DFT results

We ran r²SCAN+rVV10 on TiOF2 (space group P3121, #152) and found that its density is 3.09 g/cc, its energy relative to competing phases is -40 meV atom⁻¹ and its atomization energy per atom is 5.97 eV atom⁻¹. In experiments on TiOF2 (cubic, Pm-3m), the density is 3.09 g/cm³ (X-ray diffraction).
We ran r²SCAN+U on MnPdF4 (space group Cmmm, #65) and found that its V/N is 13.6 A^3/atom.
We ran r²SCAN+rVV10 on CsTl2ScCl6 (space group F-43m) and found that its density is 4.12 g/cc, its energy relative to competing phases is 65 meV atom⁻¹ and its atomization energy per atom is 3.71 eV atom⁻¹.
We ran r²SCAN with independent particles and HSE06's gap, where absorption reaches 1 per μm on KMgSb (space group P4/nmm) (gap: HSE06, wavelength: 589, thickness: 500) and found that its photon energy at α = 1 × 10⁴ cm⁻¹ is 2.10 eV.
We ran HSE06 on K2TlClF4 (space group P4/mmm, #123) and found that its theoretical band gap is 2.22 eV.
When K4Ta3NbO12 (space group R-3m, #166) is calculated with r2SCAN, the density is 5.52 g/cc, the energy relative to competing phases is 51 meV atom⁻¹ and the atomization energy per atom is 6.23 eV atom⁻¹.
When SrLa2ZnO5 (space group I4/mcm, #140) is calculated with PBE, the theoretical Eg (direct) is 3.49 eV.
We ran HSE06 on LiMgAlF6 (space group P-31c, #163) and found that its theoretical band gap is 10.34 eV.
We ran r2SCAN on VRu2Rh (space group Cmcm, #63) and found that its net spin moment is 0.10 μB/atom.
When defect chalcopyrite CdGa2Se4 (space group I-4) is calculated with HSE06, the theoretical Eg (direct) is 2.40 eV. Measurements on CdGa2Se4 (I-4) find a smallest direct gap of 2.43 eV (direct, optical absorption).
We ran r2SCAN on Ba3Pb5O12 (space group R3, #146) and found that its net spin moment is 0.00 μB/atom.
When ErSbO4 (space group P21/c, #14) is calculated with r2SCAN, the density is 7.99 g/cc and the energy relative to competing phases is -88 meV atom⁻¹.
We ran r2SCAN on Cs3Co2O5 (space group C2/m) and found that its largest site-resolved magnetic moment is 2.69 Bohr magnetons, its net magnetization is 0.00 T and its energy gain of the FM state over the most stable alternative spin configuration is -152 meV per magnetic atom.
When Cu2PdCl4 (space group P21/c, #14) is calculated with r²SCAN+rVV10, the V/N is 20.0 A^3/atom.
When CeRuPb (space group P4/nmm, #129) is calculated with r2SCAN, the density is 10.20 g/cc, the energy relative to competing phases is 25 meV atom⁻¹, the atomization energy per atom is 4.86 eV atom⁻¹ and the total density of states (TDOS) at EF is 0.49 per eV per atom.
When Ca2AuBi (space group P4/mmm, #123) is calculated with PBE, the formation enthalpy is -0.78 eV atom⁻¹.
We ran r2SCAN on LaPt3 (space group P63/mmc, #194) and found that its formation enthalpy is -0.84 eV atom⁻¹.
When ScIr3H (space group Pm-3m, #221) is calculated with r2SCAN, the formation enthalpy is -0.49 eV atom⁻¹.
We ran r²SCAN+U on Ba4Mn2Nb2O11 (space group I4/mmm) and found that its largest site-resolved magnetic moment is 4.02 Bohr magnetons, its net magnetization is 0.00 T and its energy gain of the FM state over the most stable alternative spin configuration is -14 meV per magnetic atom.
When BaZnO2 (space group P4/mmm, #123) is calculated with r2SCAN, the net spin moment is 0.00 μB/atom.
We ran PBE on Ti9O (space group P-1, #2) and found that its formation enthalpy is -0.55 eV atom⁻¹.
When RbNiMn2O6 (space group Cm) is calculated with r2SCAN, the largest site-resolved magnetic moment is 2.47 Bohr magnetons, the net magnetization is 0.00 T and the energy gain of the FM state over the most stable alternative spin configuration is -16.8 meV per magnetic atom.
When VReO6 (space group P1, #1) is calculated with r2SCAN, the net spin moment is 0.00 μB/atom.
We ran r2SCAN on Mo2GeB2 (space group Cmcm, #63) and found that its V/N is 12.1 A^3/atom.
We ran r²SCAN+U on BaCoO3 (space group Cmc21, #36) and found that its V/N is 17.0 A^3/atom. As measured, BaCoO3 (P-6m2) has a volume of 13.11 Å³/atom (diffraction).
We ran r2SCAN on Al2AsP (space group P-4m2, #115) and found that its net spin moment is 0.00 μB/atom.
We ran r²SCAN+U on La2CoO4 (space group I4/mmm, #139) and found that its theoretical band gap is 2.35 eV.
We ran PBE on CsTlLuF5 (space group C2221, #20) and found that its theoretical Eg (direct) is 5.26 eV.
We ran r²SCAN+U on NiPd2F9 (space group P321, #150) and found that its density is 4.78 g/cc and its energy relative to competing phases is 85 meV atom⁻¹.
When CsCuCdTe2 (space group Cmme, #67) is calculated with r²SCAN+rVV10, the V/N is 34.3 A^3/atom.
When FeGaF6 (space group R-3, #148) is calculated with r²SCAN+U, the largest site-resolved magnetic moment is 4.12 Bohr magnetons, the net magnetization is 0.00 T and the energy gain of the FM state over the most stable alternative spin configuration is -4 meV per magnetic atom.
When K3CoO2 (space group P42/mnm, #136) is calculated with r2SCAN, the theoretical band gap is 1.48 eV.